Simulation summary

Q: What does MACE-MPA-0 (machine-learned potential) give for Ga2NAs (P3m1, trigonal)?
A: The Hill-averaged shear modulus G_H is 32.86 GPa, the Young's modulus (Voigt–Reuss–Hill average) is 86.40 GPa, the single-crystal elastic constant C11 is 114.6 GPa, the single-crystal elastic constant C12 is 55.20 GPa, the single-crystal elastic constant C13 is 53.07 GPa and the single-crystal elastic constant C33 is 153.0 GPa.

Task: estimate the DFT-LDA result for CsO3Cl (R3m, rhombohedral).
Answer: Hill-averaged shear modulus G_H 12.96 GPa, Young's modulus (Voigt–Reuss–Hill average) 33.25 GPa, single-crystal elastic constant C11 50.04 GPa, single-crystal elastic constant C12 17.99 GPa and single-crystal elastic constant C13 16.87 GPa

Q: What does PET-MAD-S 1.6 (machine-learned potential) give for magnesium silicon nitride (P3m1, trigonal)?
A: The Hill-averaged shear modulus G_H is 97.67 GPa, the Young's modulus (Voigt–Reuss–Hill average) is 242.3 GPa, the single-crystal elastic constant C11 is 305.8 GPa, the single-crystal elastic constant C12 is 99.24 GPa, the single-crystal elastic constant C13 is 55.38 GPa and the single-crystal elastic constant C33 is 369.0 GPa.
Measurements on MgSiN2 (Pna21) find a shear modulus of 113 GPa (powder) and a Young's modulus of 281 GPa (powder).

Task: estimate the GGA-PBEsol result for In2GaPSb2 (I-4m2, tetragonal).
Answer: Hill-averaged shear modulus G_H 26.58 GPa, Young's modulus (Voigt–Reuss–Hill average) 68.15 GPa, single-crystal elastic constant C11 92.17 GPa, single-crystal elastic constant C12 24.25 GPa, single-crystal elastic constant C13 39.78 GPa and single-crystal elastic constant C33 77.08 GPa

Q: What does GGA-PBEsol give for cubic STO (Pm-3m, cubic)?
A: The Hill-averaged shear modulus G_H is 118.5 GPa, the Young's modulus (Voigt–Reuss–Hill average) is 292.6 GPa, the single-crystal elastic constant C11 is 346.1 GPa, the single-crystal elastic constant C12 is 102.6 GPa and the single-crystal elastic constant C44 is 116.3 GPa.
In experiments on SrTiO3 (Pm-3m), the shear modulus is 115 GPa, the Young's modulus is 285 GPa, the C11 is 318.1 GPa (single crystal, 293 K, ultrasonic), the C12 is 100.64 GPa (cubic, single crystal, 298 K) and the C44 is 124 GPa (cubic perovskite, 298 K).

Task: estimate the GFN1-xTB (tight binding) result for B3N2P (Cm, monoclinic).
Answer: Hill-averaged shear modulus G_H 220.6 GPa, Young's modulus (Voigt–Reuss–Hill average) 520.6 GPa, VRH Poisson's ratio 0.180, theoretical Vickers hardness (H_v, empirical model) 33.30 GPa and polycrystalline P-wave velocity 13.22 km s⁻¹

Task: estimate the EAM (force field) result for alpha-titanium (P6_3/mmc, hexagonal).
Answer: Hill-averaged shear modulus G_H 48.89 GPa, Young's modulus (Voigt–Reuss–Hill average) 128.0 GPa, single-crystal elastic constant C11 169.1 GPa, single-crystal elastic constant C12 83.07 GPa, single-crystal elastic constant C13 76.79 GPa and single-crystal elastic constant C33 192.4 GPa
In the lab, it shows a shear modulus of 44 GPa (hexagonal), a Young's modulus of 106 GPa (tensile), a C11 of 162.4 GPa (hcp, single crystal, 298 K), a C12 of 90 GPa (experimental value quoted from Landolt-Börnstein), a C13 of 69 GPa (hcp) and a C33 of 180.7 GPa (single crystal, 300 K).

Task: estimate the PET-OMat-S (machine-learned potential) result for Ni2AgSn (Fm-3m, cubic).
Answer: Hill-averaged shear modulus G_H 26.83 GPa, Young's modulus (Voigt–Reuss–Hill average) 75.43 GPa, single-crystal elastic constant C11 139.1 GPa, single-crystal elastic constant C12 130.4 GPa, single-crystal elastic constant C44 70.05 GPa and VRH Poisson's ratio 0.406